trigonal Al₁₀TaW in P312, trigonal by EAM (force field) => mean atomic volume 16.8 Å3/atom
Nb4N5 in I4/m by DFT-PBE => mean atomic volume 11.3 Å3/atom; vs measured: volume = 11.28 Å³/atom (diffraction)
orthorhombic BrCaCsI₂ in Pmmm, orthorhombic by PET-OMat-S (machine-learned potential) => mean atomic volume 44.2 Å3/atom
trigonal Lu₂O₉Sc₃Y in P3m1, trigonal, +1.5% biaxial strain in the (0001) plane by PET-MAD-S 1.6 (machine-learned potential) => mean atomic volume 12.1 Å3/atom
monoclinic Ag₂NbO₆Ta in C2, monoclinic by DFT-r2SCAN => mean atomic volume 15.9 Å3/atom
K2PtC2 in P-3m1 by DFT-PBEsol => mean atomic volume 23.3 Å3/atom
orthorhombic strontium zirconium oxide in Imma, orthorhombic by CHGNet 0.3.0 (machine-learned potential) => mean atomic volume 14.4 Å3/atom; vs measured: SrZrO3 (Pnma): volume = 13.79 Å³/atom (diffraction)
IrCo3 in P-6m2, +2% biaxial strain in the (0001) plane by PET-OMat-S (machine-learned potential) => mean atomic volume 12.4 Å3/atom